Task: estimate the PBEsol result for wurtzite InAs (P63mc).
Answer: volume per atom 28 Å^3/atom
Experiment gives InAs (F-43m) a volume of 27.79 Å³/atom (diffraction).

Q: What does PBE give for the (0 1 0) face of tantalum(V) oxide (Ta2O5) (Cmmm, No. 65) (thickness t = 13.0 Å)?
A: The EA is 4.5 eV.
When Ta2O5 (phase not stated) is measured, the electron affinity is 3.3 eV.

Task: estimate the PBE result for the neutral carbon interstitial (C_i) in W2MoSi6 (Fmmm, No. 69) (27-site supercell, all Δμ = 0 relative to the elemental phases).
Answer: E_form 4.4 eV

Task: estimate the PET-OMAD-S (machine-learned potential) result for the (11-20) surface of GeSiCSn (R3m) (7.4 Å film).
Answer: γ_surf 1.2 J m-2

Q: What does SevenNet-l3i5+D3(BJ) (machine-learned potential) give for wurtzite gallium(III) phosphide (P6_3mc, No. 186)?
A: The formation energy is -0.4 eV atom⁻¹.
Measurements on GaP (sphalerite, F-43m) find a formation enthalpy of -0.54 eV/atom (298 K, from cell with black phosphorus, emf).

Q: What does PBEsol give for In4GaSb5(11-20) (R3m, No. 160) (thickness t = 4.6 Å)?
A: The EA is 3.8 eV.

Task: estimate the r2SCAN result for a neutral lithium monovacancy (V_Li) in ferroelectric LN (40-site supercell, all Δμ = 0 relative to the elemental phases) (remark: doubtful: it includes the strain energy of another functional's geometry).
Answer: E_form 5.7 eV

Task: estimate the PBEsol result for a zinc-on-silver substitution (Zn_Ag) in AgAl5 (C2/m, No. 12) (1-in-6 replacement).
Answer: electronic density of states near the Fermi level (within about 0.4 eV) 0.371 states/eV per atom

Q: What does PBEsol give for Cd2Hg3Se2Te3 (Imm2)?
A: The volume per atom is 32 Å^3/atom.

Q: What does PBEsol give for B substituting for P in a sheet of Ti2Te2P (14.3% B)?
A: The electronic density of states near the Fermi level (within about 0.4 eV) is 0.521 states/eV per atom.

Q: What does r2SCAN give for MnBi2Se4 (P-1) (remark: not the ground state)?
A: The a-axis length is 4.079 Å, the lattice parameter b is 6.967 Å and the unit-cell edge length c is 14.19 Å.

Task: estimate the PBEsol result for ScVMnCo(1 1 0) (P4mm, No. 99) (thickness t = 8.3 Å) (remark: doubtful).
Answer: computed electronic band gap 0.0 eV